First-principles data

With r2SCAN meta-GGA, we obtain for pyrite-type PdN<sub>2</sub> a cell volume per atom of 10.6 Å³/atom.
Calculations on Rb2Ge2S5 (C2/c) with r²SCAN+rVV10 yield a cell volume per atom of 28.4 Å³/atom.
With r2SCAN meta-GGA, we obtain for double hexagonal close-packed La a cell volume per atom of 37.3 Å³/atom. When it is measured, the volume is 37.42 Å³/atom (diffraction).
Calculations on La<sub>16</sub>Al<sub>13</sub> (P-62m) with r2SCAN meta-GGA yield a cell volume per atom of 28.3 Å³/atom. When La16Al13 (P-62m) is measured, the volume is 28.16 Å³/atom (diffraction).
With r2SCAN meta-GGA, we obtain for Cs2NaAlF6 (Fm-3m) a cell volume per atom of 15.9 Å³/atom. Experiment gives Cs2NaAlF6 (R-3m) a volume of 16.42 Å³/atom (diffraction).
Calculations on C14 WBe<sub>2</sub> with r2SCAN meta-GGA yield a cell volume per atom of 10.4 Å³/atom.
With r2SCAN meta-GGA, we obtain for Fe<sub>9</sub>Ga (P4/mmm) a cell volume per atom of 11.9 Å³/atom.
With r²SCAN+U, we obtain for RbCuO<sub>2</sub> (Cmcm) a cell volume per atom of 19.4 Å³/atom. Measurements on it find a volume of 19.50 Å³/atom (diffraction).
Calculations on KBBr<sub>3</sub> (P2<sub>1</sub>/c) with r2SCAN meta-GGA yield a cell volume per atom of 28.8 Å³/atom.
With HSE06 hybrid DFT, we obtain for CsSr<sub>2</sub>Nb<sub>3</sub>O<sub>10</sub> (P4/mmm) a cell volume per atom of 14.9 Å³/atom. As measured, it has a volume of 14.71 Å³/atom (diffraction).
Calculations on TiTa2B2 (P4/mbm) with r2SCAN meta-GGA yield a cell volume per atom of 12.2 Å³/atom.
With r²SCAN+U, we obtain for AlVO<sub>3</sub> (R-3) a cell volume per atom of 9.3 Å³/atom.